Calculated properties

According to r2SCAN meta-GGA, thenardite (Na2SO4) (Fddd) has a lattice constant a of 5.856 Å, a unit-cell parameter b of 9.732 Å and a unit cell dimension c of 12.267 Å. Experimentally, Na2SO4 (Fddd) has a = 5.868, b = 9.829, c = 12.302 Å (diffraction, on the paper's own axes).
At the PBE+D3 level, CoBr2 (P-3m1) (remark: D3 may have made this false) shows an ion-clamped dielectric constant of 8.89.
At the G0W0 from r²SCAN level, orthorhombic strontium indate (Pnma) (on the r2SCAN structure) shows a calculated E$_{gap}$ of 3.87 eV. In experiments on it, the band gap is 3.6 eV (tunnel structure).
At the RPBE level, Fe3Al2Si3O12 (Ia-3d) shows a lattice constant a of 11.755 Å. In experiments on Fe3Al2Si3O12 (Ia-3d), a = 11.52 Å (almandine).